Compound & Symmetry & Case & Theory & Remark & Result & measured \\
\hline
Ag5Cu4 & Fmmm & - & r2SCAN+D4 & doubtful: it includes the strain energy of another functional's geometry & formation enthalpy 0.0 eV per atom & - \\
HgZn$_{3}$S$_{3}$Se & R3m & - & rev-vdW-DF2 & - & calculated minimum direct band gap 0.609 eV & - \\
Ta4MoCr & P4/mmm & neutral Mo vacancy, 24-atom cell & OFR2 & - & density of electronic states g(E) within roughly 0.4 eV on either side of the Fermi level 0.976 states/eV per atom & - \\
Mg-Y-Au-Zn compound Mg$_{2}$Y$_{3}$Au$_{3}$Zn & Cm & neutral gold-on-magnesium antisite defect (Au$_{\mathrm{Mg}}$), 27-atom simulation cell, with respect to the elemental phases & DFT-HSE06 & doubtful: it includes the strain energy of another functional's geometry & formation energy E$_{f}$ -0.4 eV & - \\
HfZr$_{2}$S$_{3}$Te$_{3}$ & P1 & isolated sheet, 2L & rVV10 & - & density of electronic states g(E) within roughly 0.2 eV on either side of the Fermi level 0.139 states/eV per atom & - \\
cesium lead indium bromide (CsPbInBr$_{6}$) & P312 & - & SevenNet-l3i5 (machine-learned potential) & - & formation enthalpy -1.2 eV per atom & - \\
gadolinium niobate & I4$_{1}$/a & (101) face, 4.7 Å slab & HISS & doubtful: the cells may differ in a second way, such as a distortion that only some of them made, so their differences needn't come from the stated change & calculated band gap 5.6 eV & bulk GdNbO4 (monoclinic fergusonite, C2/c): band gap 4.93 eV (powder, UV-vis diffuse reflectance) \\
scandium gallium aluminum nitride (Sc$_{2}$Ga$_{2}$AlN$_{5}$) & R3m & zirconium substitutional on scandium (Zr$_{\mathrm{Sc}}$) (site 2 of 2), 1/8 substitution & DFT-HSE06 & - & calculated largest energy gap near the Fermi level 2.223 eV; calculated HOMO-LUMO energy gap ΔE$_{HL}$ 0.000 eV & - \\
Au-In-Sn compound Au$_{3}$In$_{3}$Sn & R$\bar{3}$ & (11$\bar{2}$0) face, 8.2 Å slab & DFT-PBEsol & - & surface energy per unit area 0.5 J m-2 & - \\
Pd$_{2}$GeSi & P4mm & - & DFT-r2SCAN & - & density of electronic states g(E) within roughly 0.4 eV on either side of the Fermi level 0.260 states/eV per atom & - \\
Co-Ag-Cu compound CoAg$_{2}$Cu & R3m & (11$\bar{2}$0) face, 5.4 Å slab & DFT-r2SCAN & doubtful & density of electronic states g(E) within roughly 0.2 eV on either side of the Fermi level 0.475 states/eV per atom; spin polarization P close to the Fermi level -18.18 % & - \\
Ba-Pt-Ni compound Ba$_{2}$PtNi & R3m & (11$\bar{2}$0) face, 6.5 Å slab & DFT (LDA) & - & density of electronic states g(E) within roughly 0.2 eV on either side of the Fermi level 0.903 states/eV per atom & - \\
cadmium cyanamide & R$\bar{3}$m & (11$\bar{2}$0) face, 12.3 Å slab & DFT-PBEsol & - & surface energy per unit area 0.5 J m-2 & - \\
V-Co compound V$_{5}$Co & Cmmm & - & MEAM (force field) & - & G$_{VRH}$ 58.17 GPa; VRH-averaged elastic modulus E 155.7 GPa; Hill-averaged Poisson ratio 0.339; longitudinal wave velocity of the polycrystalline aggregate 5.986 km/s; polycrystalline transverse sound velocity 2.958 km/s; θ$_{D}$ from the mean sound velocity 419.8 K & - \\
Mg-La-Cu compound MgLaCu & P$\bar{6}$2m & - & DFT-PBEsol & - & density of electronic states g(E) within roughly 0.2 eV on either side of the Fermi level 0.932 states/eV per atom & - \\
Ta-V-Rh compound Ta$_{3}$V$_{3}$Rh$_{2}$ & R32 & neutral vacancy on the rhodium sublattice (v$_{\mathrm{Rh}}$), 32-atom simulation cell, with respect to the elemental phases & DFT-HSE06 & doubtful: it includes the strain energy of another functional's geometry & formation energy E$_{f}$ 5.8 eV & - \\
La3Ir7Pd2 & C2/m & - & DFT-r2SCAN & - & density of electronic states g(E) within roughly 0.4 eV on either side of the Fermi level 0.771 states/eV per atom & - \\
La-Co-Pd compound La$_{6}$Co$_{2}$Pd & P$\bar{3}$1m & (11$\bar{2}$0) face, 3.5 Å slab & DFT-r2SCAN & - & surface energy per unit area 0.8 J m-2 & - \\
cadmium diphosphide & Pna2$_{1}$ & iron substitutional on cadmium (Fe$_{\mathrm{Cd}}$), 1/8 substitution & r2SCAN+rVV10 & - & substitution energy E$_{sub}$ 0.9 eV & - \\
Zr2TiVN4 & R3m & (11-20) surface, 4.6 Å film & DFT-r2SCAN & - & surface energy per unit area 2.7 J m-2 & - \\
vanadium nickel silicide (V$_{12}$NiSi$_{3}$) & Pmmm & - & DFT-r2SCAN & - & a-axis lattice constant 4.643 Å; lattice parameter b 4.676 Å; unit-cell edge length c 9.351 Å & - \\
Ru-Zn compound RuZn$_{3}$ & - & film, in (100) orientation,, thickness ≈ 7 Å, Ag substituted for the outermost Zn & DFT-HSE06 & - & density of electronic states g(E) within roughly 0.2 eV on either side of the Fermi level 0.270 states/eV per atom; spin polarization P close to the Fermi level 20.30 %; maximum site-projected spin moment 1.378 μB & - \\
Rh2InP & Pmmn & neutral Rh vacancy, 32-atom cell & DFT-PBEsol & - & density of electronic states g(E) within roughly 0.4 eV on either side of the Fermi level 0.349 states/eV per atom & - \\
Mg-Ag-Ga compound MgAg$_{2}$Ga$_{5}$ & Pbam & - & DFT-PBEsol & - & a-axis lattice constant 5.483 Å; lattice parameter b 13.11 Å; unit-cell edge length c 3.884 Å & - \\
Sc2AlNbO7 & Cm & - & DFT-PBEsol & doubtful & directionally averaged hole effective mass (harmonic mean) 3.439 mₑ & - \\
lanthanum sesquiselenide & P2$_{1}$/m & (110) face, 11.3 Å slab & DFT (LDA) & doubtful: it includes the strain energy of another functional's geometry & surface energy per unit area 0.7 J m-2 & - \\
barium silver bismuth arsenide (BaAg$_{2}$BiAs) & P4/nmm & (100) face, 7.0 Å slab & DFT-r2SCAN & - & workfunction 4.2 eV & - \\
Co-Ga compound Co$_{8}$Ga & I4/mmm & zinc substitutional on cobalt (Zn$_{\mathrm{Co}}$) (next to 11 Co and 1 Ga), dopant: Zn, 12.5% & vdW-DF2 & - & density of electronic states g(E) within roughly 0.4 eV on either side of the Fermi level 1.067 states/eV per atom; spin polarization P close to the Fermi level -61.07 %; total spin magnetic moment of the cell 9.798 μB; maximum site-projected spin moment 1.447 μB & - \\
Cd-Ni-Pt-Au compound Cd$_{6}$NiPtAu$_{4}$ & I4/mmm & - & optB88-vdW & - & atomic volume 18 Å³/atom & - \\
Fe-Pt-Au compound FePt$_{2}$Au & - & film, in (11$\bar{2}$0) orientation,, thickness ≈ 8 Å, Cu substituted for the outermost Au & DFT-HSE06 & - & net spin moment 1.0 μB/atom & - \\
Fe-Pd-Al compound Fe$_{2}$Pd$_{8}$Al & C2/m & - & DFT-PBEsol & - & net spin moment 0.7 μB/atom & - \\
CaMgS2 & Cmcm & (001) surface, 8.2 Å film & DFT-r2SCAN & - & surface energy per unit area 0.4 J m-2 & - \\